Simulation summary

Calculations on ZrLiCsF6 in P312, No. 149 with SCAN+rVV10 yield a volume per atom of 18.0 Å³/atom. With SG4, we obtain for ZnCuPtSr in R3m, No. 160 (uniaxial [1-100] strain of +2.4%) a volume per atom of 21.3 Å³/atom. Calculations on NbNiSi in P63mc with PBEsol yield a volume per atom of 13.5 Å³/atom. With rigid-ion Morse (force field), we obtain for ZnMgO2 in Pmmn, No. 59 (at p = 4 GPa) a volume per atom of 9.1 Å³/atom. Calculations on AgBS2 in C2/c, No. 15 with rVV10 yield a volume per atom of 19.8 Å³/atom. With SevenNet-0 (machine-learned potential), we obtain for Ga3PdSc3Ge2 in P-62m, No. 189 a volume per atom of 17.6 Å³/atom. With PET-OMat-S (machine-learned potential), we obtain for Mo3AsP2 in P-6m2, No. 187 a volume per atom of 15.1 Å³/atom. Calculations on LiInRuH6 in P312 with r2SCAN yield a volume per atom of 9.9 Å³/atom. Calculations on antifluorite Li2Te in Fm-3m (-0.5% biaxial strain in the (001) plane) with LC-ωPBE yield a volume per atom of 22.0 Å³/atom. Experiment gives unstrained Li2Te (Fm-3m) a volume of 22.93 Å³/atom (diffraction). Calculations on MgSe in R3m, No. 160 (uniaxial [1-100] strain of -0.8%) with r2SCAN yield a volume per atom of 26.1 Å³/atom. With MACE-MPA-0 (machine-learned potential), we obtain for MoVAs2 in P-3m1, No. 164 a volume per atom of 15.6 Å³/atom. Calculations on Ag2Ca in Imma, No. 74 ((010) plane strained biaxially by +1.5%) with PBEsol yield a volume per atom of 22.6 Å³/atom. As measured, unstrained Ag2Ca (Imma) has a volume of 23.05 Å³/atom (diffraction).